r2SCAN+rVV10 predicts that trigonal AsTeI (#156) has an average volume per atom of 32 Å3/atom.

DFT (r2SCAN) predicts that hexagonal MgCu2Na2Te3 (#186) has an average volume per atom of 26 Å3/atom.

DFT (r2SCAN) predicts that triclinic TiLu2O5 (#2) has an average volume per atom of 12 Å3/atom.

r2SCAN+rVV10 predicts that monoclinic MnPS3 (#12) has an average volume per atom of 20 Å3/atom.

DFT (r2SCAN) predicts that rhombohedral In5Cu2Li3O10 (#160) has an average volume per atom of 13 Å3/atom.

r2SCAN+rVV10 predicts that KAuSe (Cmcm) has an average volume per atom of 29 Å3/atom. Measurements on it find a volume of 29.27 Å³/atom (diffraction).

DFT (r2SCAN) predicts that tetragonal CdCu2Br4 (#82) has an average volume per atom of 27 Å3/atom.

HSE06+D3 predicts that BrCl (P31) has an average volume per atom of 30 Å3/atom.

DFT (PBE) predicts that TeO2 (Pbcn) has an average volume per atom of 17 Å3/atom. As measured, TeO2 (P41212) has a volume of 14.70 Å³/atom (diffraction).

hybrid DFT (HSE06) gives cubic YAgCs2F6 (#225) an average volume per atom of 20 Å3/atom.

r2SCAN+rVV10 predicts that rhombohedral ordered K0.5Na0.5Pb (#166) has an average volume per atom of 35 Å3/atom.

DFT (r2SCAN) gives hexagonal ReCuN2 (#194) (without spin polarization) an average volume per atom of 11 Å3/atom.